First-principles data

Formula; Space group; System; Method; Remark; Result; lab value
V2CN; P4/mmm, #123; (1 1 0) face, 10.3 Å slab; DFT-LDA; -; specific surface energy 1.60 J m-2; -
orthorhombic germanium monosulfide; Pnma, #62; two-dimensional crystal, 2-layer-thick film; rev-vdW-DF2; -; computed E_g^dir 1.399 eV; bulk GeS (Pnma): smallest direct gap 1.7 eV (single crystal, 20 K, photoreflectance)
alpha-NaFeO2; R-3m; (11-20) surface, 9.2 Å film; GGA-PBE; not the ground state; ionization potential 3.52 eV; -
In2SeS; R3m, #160; two-dimensional crystal, layer number N = 1; DFT-LDA; -; cleaving energy 0.25 J m-2; -
InAlSb2; Cm, #8; neutral missing In atom (v(In)) (site 2 of 3), 36-atom supercell; GGA-PBEsol; -; "computed largest eigenvalue gap in the neighborhood of the Fermi level 0.389 eV; computed occupied-unoccupied gap 0.000 eV"; -
Ti5MoIr6; Pm, #6; neutral missing Ir atom (v(Ir)) (site 4 of 6), 24-atom supercell; GGA-PBEsol; -; "mean radial shift ⟨Δr⟩ of the defect's first neighbours (negative if inward) -0.041 angstrom; maximum displacement of a host atom from its unrelaxed position 0.230 angstrom"; -
Ga2PAs; P3m1, #156; (11-20) face, 7.8 Å slab; DFT-LDA; -; EA 3.96 eV; -
MgCd2O3; P-3m1, #164; -; GGA-PBE; -; "lattice parameter a 3.242 angstrom; unit-cell parameter c 8.112 angstrom; theoretical density 6.681 g/cm^3; average nearest-neighbor distance 2.276 angstrom; shortest interatomic distance 2.191 angstrom"; -
aluminum arsenide; -; (1 1 0) face, 14.2 Å slab; GGA-PBE; -; ionization potential 5.31 eV; AlAs (F-43m): ionisation energy 6 eV
Ga2SeS; P-3m1, #164; two-dimensional crystal, 4-layer-thick film; HSE06@PBE; -; computed band-gap energy 2.23 eV; -
MgZnO2; R-3m; neutral O vacancy, 52-atom cell, from the pure elements; SevenNet-0 (machine-learned potential); -; ΔE_f 5.74 eV; -
Ti2O3; R-3c; (0001) surface, 11.5 Å film; r²SCAN; -; near-Fermi-level density of states (DOS, window half-width ≈ 0.2 eV) 0.854 states/eV per atom; -
VNbO4; Imm2, #44; -; GGA-PBE; -; volume 18.1 Å^3/atom; -
monoclinic Li2ZrO3; C2/c; -; DFT-LDA; doubtful: it includes the strain energy of another functional's geometry; heat of formation -3.05 eV atom⁻¹; formation enthalpy -1760.2 kJ/mol (298.15 K)
MgBe3O4; P3m1, #156; (11-20) face, 5.7 Å slab; GGA-PBE; -; specific surface energy 0.60 J m-2; -
ZrSSe; P63mc; neutral Zr interstitial, 24-atom cell, from the pure elements; PBE+D3(BJ); -; ΔE_f -4.09 eV; -